Simulation summary

PET-MAD-S 1.6 (machine-learned potential) gives trigonal AgPd6AuSn4 [P-3m1] (external pressure of 1.5 GPa) a cell volume per atom of 17.2 Å^3/atom.
GGA-PBEsol predicts that monoclinic Pt2SeTe3 [C2/m] has a cell volume per atom of 23.2 Å^3/atom.
MACE-MPA-0 (machine-learned potential) predicts that trigonal Rh3Si2 [P-3m1] (under biaxial strain of -1.5% in the (10-10) plane) has a cell volume per atom of 13.9 Å^3/atom.
MACE-MPA-0+D3(BJ) (machine-learned potential) gives orthorhombic YF3 [Immm] a cell volume per atom of 15.6 Å^3/atom. As measured, YF3 (Pnma) has a volume of 11.96 Å³/atom (diffraction).
GGA-PBE predicts that tetragonal TlInAs2 [P4/mmm] has a cell volume per atom of 26.6 Å^3/atom.
GGA-PBE predicts that orthorhombic Ge3SiO8 [Cmmm] (under biaxial strain of +0.5% in the (001) plane) has a cell volume per atom of 9.4 Å^3/atom.
rev-vdW-DF2 gives B1-MoN a cell volume per atom of 10.1 Å^3/atom. Measurements on MoN (P63mc) find a volume of 10.01 Å³/atom (diffraction).
PET-OMat-S (machine-learned potential) predicts that tetragonal CaIn2Si2 [P4mm] (+0.5% strain applied along the [001] axis) has a cell volume per atom of 28.6 Å^3/atom.
GGA-PBEsol gives Mo2IrCu [Pmm2] (at 8 GPa) a cell volume per atom of 13.7 Å^3/atom.
PET-OMat-S (machine-learned potential) gives cubic double perovskite Sr2NiWO6 a cell volume per atom of 12.8 Å^3/atom. In the lab, Sr2NiWO6 (I4/m) shows a volume of 12.22 Å³/atom (diffraction).
rev-vdW-DF2 gives hexagonal WMo3Se8 [P-6m2] a cell volume per atom of 20.6 Å^3/atom.
r²SCAN predicts that CuBiF4 [R-3m] (at 2.5 GPa) has a cell volume per atom of 13.6 Å^3/atom.